When the (10-10) surface of Ti2InN (space group P63/mmc) (5.3 Å film) is calculated with r2SCAN, the calculated band gap is 0.00 eV. In experiments on bulk Ti2InN (Cr2AlC type, P63/mmc), the band gap is 0 eV (a metal, no gap).
When RbLiH$_2$Br$_2$Cl$_2$ (space group C2, #5) is calculated with AM05, the volume is 27.0 Å³ per atom.
When the calcium chromium fluoride CaCrF$_5$ (space group C2/c, #15) is calculated with SevenNet-0+D3(BJ) (machine-learned potential), the volume is 14.6 Å³ per atom. Experimentally, CaCrF5 (C2/c) has a volume of 14.11 Å³/atom (diffraction).
When the (11-20) surface of Y2Ni2Te (space group P-6m2) (6.0 Å film) is calculated with r2SCAN+rVV10, the surface energy is 1.37 J/m².
We ran SOGGA on intermetallic Fe$_2$Pt$_2$PdNi$_3$ (space group C2/m, #12) and found that its magnetic moment is 1.18 μB per atom.
When intermetallic FeCoNi$_3$(100) (space group I4mm, #107) (3.7 Å slab) is calculated with PBEsol, the surface energy is 2.77 J/m².
When a (11$\bar{2}$0)-oriented surface of strontium gold phosphide SrAuP (space group P6$_3$/mmc, #194) (6.5 Å slab) is calculated with r2SCAN, the electron affinity is 3.71 eV.
When intermetallic TiTaWAl(110) (space group P4mm, #99) (11.5 Å slab) is calculated with HSE06, the density of states within about 0.2 eV of the Fermi level is 0.486 states/eV per atom.
We ran r2SCAN+D3(BJ)-ATM on the Re$_\text{Si}$ defect (site 2 of 3) in 6H-SiC (1 out of 24) and found that its calculated widest gap near the Fermi level is 1.395 eV and its calculated gap between filled and empty levels is 0.000 eV. In the lab, undoped SiC (6H, P63mc) shows a band gap of 2.86 eV (298 K, indirect).
We ran HSE06 on Co3Rh2PtNi2 (space group Cm) (remark: doubtful: it includes the strain energy of another functional's geometry) and found that its formation energy is -0.21 eV per atom.
We ran r2SCAN on a (11$\bar{2}$0)-oriented surface of cobalt osmium fluoride CoOsF$_6$ (space group R$\bar{3}$, #148) (7.8 Å slab) and found that its electron affinity is 6.32 eV.
When CoSb2-type RhP$_2$(100) (10.6 Å slab) is calculated with optB88-vdW, the ionization energy is 5.46 eV.
When the Zn$_\text{Cd}$ (q = 0) defect (site 3 of 3) in Cd$_3$ZnSe$_2$Te$_2$ (space group Pmm2, #25) (periodic cell with 32 atoms) is calculated with HSE06, the mean outward shift of the defect site's first shell of neighbours is -0.140 Å and the largest shift of a host atom is 0.145 Å.
When Cd substituting for Li (site 2 of 2) in CsLi2YBr6 (space group P1) (1 in 6) is calculated with HSE06, the substitution energy is 2.97 eV.
We ran r2SCAN on the Au$_\text{P}$ (q = 0) defect in barium platinum gold phosphide Ba$_6$PtAu$_2$P (space group R3, #146) (periodic cell with 40 atoms) and found that its mean outward shift of the defect site's first shell of neighbours is 0.102 Å and its largest shift of a host atom is 0.155 Å.
When the V$_\text{Ge}$ (q = 0) defect in manganese copper germanide Mn$_2$CuGe (space group P4/mmm, #123) (pure-element reservoirs, 32-atom supercell) is calculated with PBEsol, the formation energy is 3.20 eV.